NaLiSnTeO6 [R3]
functional: SevenNet-l3i5 (machine-learned potential)
elastic stiffness constant C44: 10.28 GPa
ν (Hill average): 0.270
longitudinal sound velocity vl (polycrystalline): 4.024 km/s
aggregate shear-wave velocity VS: 2.258 km/s
elastic Debye temperature θD: 317.4 K

L12 VRh3, biaxially strained by +0.8% in the (001) plane
functional: PET-MAD-S 1.6 (machine-learned potential)
V/N: 14 A^3/atom
observed: unstrained VRh3 (Pm-3m): volume = 13.66 Å³/atom (diffraction)

AgCu5 [P-3m1]
functional: DFT (r2SCAN)
formation energy: 0.1 eV atom⁻¹

Ru2NiCuAl2 [P4mm]
functional: MACE-MPA-0 (machine-learned potential)
V/N: 13 A^3/atom

In3As2Sb [P-3m1], uniaxial [0001] strain of +1.2%
functional: DFT (r2SCAN)
V/N: 25 A^3/atom

TiRu6Ge6 [P6/mmm], in the unit cell of TiCo6Ge6
functional: PBEsol+DMFT
largest screened d-shell local moment in the paramagnetic phase: 0.570 μ_B
maximum instantaneous local moment of a d shell: 1.666 μ_B
QP mass enhancement: 1.395

Hf2ZrTiN4 [C2/m], -1.5% biaxial strain in the (100) plane
functional: SCAN
electronic density of states near the Fermi level (within about 0.2 eV): 0.348 states/eV per atom

As8Te3 [R-3m], pressure: 0.5 GPa
functional: v2-sregTM
remark: doubtful: the k-mesh, or the interpolation on it, may be too coarse
electronic density of states near the Fermi level (within about 0.4 eV): 0.197 states/eV per atom

ScRu2 [Fd-3m]
functional: hybrid DFT (HSE06)
electronic density of states near the Fermi level (within about 0.2 eV): 0.596 states/eV per atom
Hill-averaged shear modulus GH: 44.71 GPa
Young's modulus (Voigt–Reuss–Hill average): 125.3 GPa
elastic stiffness constant C11: 245.6 GPa
elastic stiffness constant C12: 193.6 GPa
elastic stiffness constant C44: 64.23 GPa

Mn3Fe3PtPd [P4mm], in the unit cell of Mn3Fe3PtNi
functional: DFT (r2SCAN)
net magnetic moment μ: 2.6 Bohr magnetons per atom

HfPt4Te10 [C2/m], at 3 GPa
functional: rev-vdW-DF2
electronic density of states near the Fermi level (within about 0.4 eV): 0.403 states/eV per atom

Pt5Sn2 [P4/mmm], uniaxial [110] strain of -1%
functional: DFT (r2SCAN)
a: 4.001 angstrom
c-axis length: 7.649 angstrom
volumetric mass density: 16.45 g/cm³
⟨dNN⟩: 2.735 angstrom
d_min(Sn–first shell): 2.704 angstrom
longest center-to-vertex distance in the Sn coordination polyhedron: 2.844 angstrom

Ge5Si3C6 [Cm], +2% biaxial strain in the (001) plane
functional: SCAN+rVV10
theoretical energy gap: 0.0 eV

MnCo2Pt9 [P4/mmm]
functional: DFT (PBEsol)
elastic stiffness constant C13: 208.0 GPa
elastic stiffness constant C33: 360.9 GPa
elastic stiffness constant C44: 132.6 GPa
maximum site-projected spin moment: 3.732 μ_B
ν (Hill average): 0.320
longitudinal sound velocity vl (polycrystalline): 4.616 km/s

LiCa2AgCl6 [R3], +2% biaxial (0001) strain at constant perpendicular cell length
functional: PET-MAD-S 1.6 (machine-learned potential)
energy difference ΔE with respect to the unstrained lattice: 4.438 meV per atom
mean in-plane normal stress in the tension-positive convention: 1.351 GPa

molybdenum diselenide [P-6m2], pressure: 1.5 GPa
functional: mTASK
direction-averaged hole mass mh (harmonic mean): 1.171 m_e
median optical excitation energy: 4.442 eV
observed: MoSe2 (phase not stated): hole mass = 0.67 m_e (monolayer, spin-resolved, lighter of two spin-split valence bands)